DFT results

TaRuRhCo (space group Pmmm), at 7.5 GPa
functional: r²SCAN+rVV10
volume: 13.2 Å³/atom

LiLaSnP2 (space group Pmmm)
functional: PBE
volume: 21.7 Å³/atom

TiNbRu4IrAl3 (space group Amm2), -2.25% equibiaxial strain in (100)
functional: PBEsol
volume: 13.7 Å³/atom

ordered MgS0.5Se0.5 (space group P-4m2), [110] axis strained uniaxially by +0.5%
functional: WC
volume: 24.3 Å³/atom

Fe4N (tetrairon nitride) (space group Pm-3m), [001] axis strained uniaxially by +0.5%
functional: SevenNet-0 (machine-learned potential)
volume: 10.1 Å³/atom
experiment: unstrained Fe4N (P-43m): volume = 10.89 Å³/atom (diffraction)

SnSi3 (space group C2/m)
functional: GFN1-xTB (tight binding)
volume: 24.1 Å³/atom

PtGe (space group P213)
functional: PBEsol
volume: 16.4 Å³/atom
experiment: PtGe (Pnma): volume = 16.08 Å³/atom (diffraction)

ScGa2In3N6 (space group Cm)
functional: PET-MAD-S 1.6 (machine-learned potential)
volume: 13.9 Å³/atom

PbSnCO (space group P3m1)
functional: rev-vdW-DF2
volume: 19.2 Å³/atom

Cs2PbSnBr6 (space group Fm-3m), [001] axis strained uniaxially by +0.8%
functional: PBEsol
volume: 39.6 Å³/atom

LiAg2 (space group P2/m), [010] axis strained uniaxially by +0.5%
functional: SevenNet-l3i5 (machine-learned potential)
volume: 16.8 Å³/atom

ScIn2GaO6 (space group R3), +3% equibiaxial strain in (10-10)
functional: PBEsol
volume: 12.1 Å³/atom

Al2Cu (space group P-3m1), [1-100] axis strained uniaxially by +1%
functional: EAM (force field)
remark: doubtful: it relaxed to a cell whose proportions differ from the given one's by over 8%
volume: 13.8 Å³/atom
experiment: unstrained Al2Cu (I4/mcm): volume = 14.96 Å³/atom (diffraction)

O3-NaVS2
functional: MACE-MPA-0 (machine-learned potential)
remark: not the ground state
volume: 18.0 Å³/atom
experiment: NaVS2 (R3m): volume = 16.98 Å³/atom (diffraction)

beta-tin(IV) nitride
functional: revPBE
volume: 17.8 Å³/atom

Cu2AlGaO4 (space group P-3m1)
functional: TPSS
volume: 10.6 Å³/atom

bcc vanadium, external pressure of 5 GPa
functional: PBE
volume: 13.1 Å³/atom
experiment: V (Im-3m) at ambient pressure: volume = 13.88 Å³/atom (diffraction)

B4P2AsSb (space group Pmm2), [001] axis strained uniaxially by +2%
functional: PBEsol
volume: 13.7 Å³/atom

ordered ZnS0.5Se0.5 (space group P-4m2), [001] axis strained uniaxially by -1.2%
functional: PBE
volume: 21.8 Å³/atom

Ge2CO2 (space group I-4m2), +0.5% biaxial strain in the (001) plane
functional: SevenNet-l3i5+D3(BJ) (machine-learned potential)
remark: doubtful: it relaxed to a cell whose proportions differ from the given one's by over 8%
volume: 13.4 Å³/atom

Ca2NH (calcium nitride hydride) (space group P-3m1)
functional: PET-MAD-S 1.6+D3(BJ) (machine-learned potential)
volume: 15.8 Å³/atom
experiment: Ca2NH (Fd-3m): volume = 16.28 Å³/atom (293 K, diffraction)

AgCuGa2Se4 (space group I-4)
functional: PET-MAD-S 1.6 (machine-learned potential)
volume: 23.4 Å³/atom

Ba2MnCoO6 (space group P4/mmm)
functional: PBEsol
volume: 11.7 Å³/atom

LaAlO3 (LAO) (space group Imma)
functional: PBEsol
volume: 10.8 Å³/atom
experiment: LaAlO3 (Pm-3m): volume = 11.08 Å³/atom (diffraction)